- tetragonal Ca₂PtH₄ in #139: mBEEF calculated band gap 0.3 eV
- trigonal MgCd₂S₂Te in #156, (0001) plane strained biaxially by +4.5%: HSE06 calculated band gap 1.2 eV
- trigonal Mo₂SnS₆ in #164: r²SCAN+rVV10 calculated band gap 0.0 eV
- monoclinic Ir₂RhP₃I₅Cl in #8: HISS calculated band gap 1.0 eV
- tetragonal BeS in #136, (001) plane strained biaxially by +4.5%: HSE06 calculated band gap 4.4 eV [measured: unstrained BeS (F-43m): band gap 5.5 eV]
- cubic RuCu₂Ti in #216: HSE06 calculated band gap 0.0 eV
- tetragonal Co₂VSi₃ in #115: HSEsol calculated band gap 0.0 eV
- tetragonal MgHgZn₂Se₄ in #115, (001) plane strained biaxially by -4.5%: r²SCAN+SOC calculated band gap 1.1 eV
- tetragonal LiZnAs in #129: HSE06 calculated band gap 1.5 eV [measured: LiZnAs (F-43m): band gap 1.51 eV (300 K, optical absorption edge)]
- tetragonal MnNiAl in #129: r2SCAN calculated band gap 0.0 eV
- trigonal VSnS₂Te₂ in #156: r2SCAN calculated band gap 0.0 eV
- rhombohedral Rb₂ScInBr₆ in #146, with the lattice vectors of K₂ScInBr₆: r2SCAN calculated band gap 2.3 eV
- rhombohedral Mg₃Pd₃In in #166: WC calculated band gap 0.0 eV
- orthorhombic Mg₂HgZnTe₄ in #25, (100) plane strained biaxially by +0.8%: WC calculated band gap 0.8 eV
- rhombohedral ordered AlAs₀.₄Sb₀.₆ in #166, (112̄0) plane strained biaxially by -2%: PBEsol calculated band gap 0.0 eV
- ZrTe in Fm-3m: r2SCAN calculated band gap 0.0 eV
- cubic Ba₂HfPtO₆ in #225: HSE06 calculated band gap 3.4 eV
- orthorhombic Ta₃P₅ in #63, (010) plane strained biaxially by -1.5%: LDA calculated band gap 0.0 eV
- cubic LiGaGe in #216: HSE12s calculated band gap 0.4 eV
- Hf2GaC in R-3m: SCAN+rVV10 calculated band gap 0.0 eV
- trigonal CsTlHfF₆ in #149: HSE06 calculated band gap 6.3 eV
- triclinic CsKSb₂SSe₃ in #1, (001) plane strained biaxially by -0.75%: HSE06 calculated band gap 2.3 eV
- B20 NiSi, +2.4% uniaxial deformation along [001], cell otherwise fixed: HSE06 calculated band gap 0.0 eV [measured: unstrained NiSi (Pnma): band gap 0 eV (a metal, no gap)]
- monoclinic Na₂CaCl₄ in #12: HSE06 calculated band gap 6.4 eV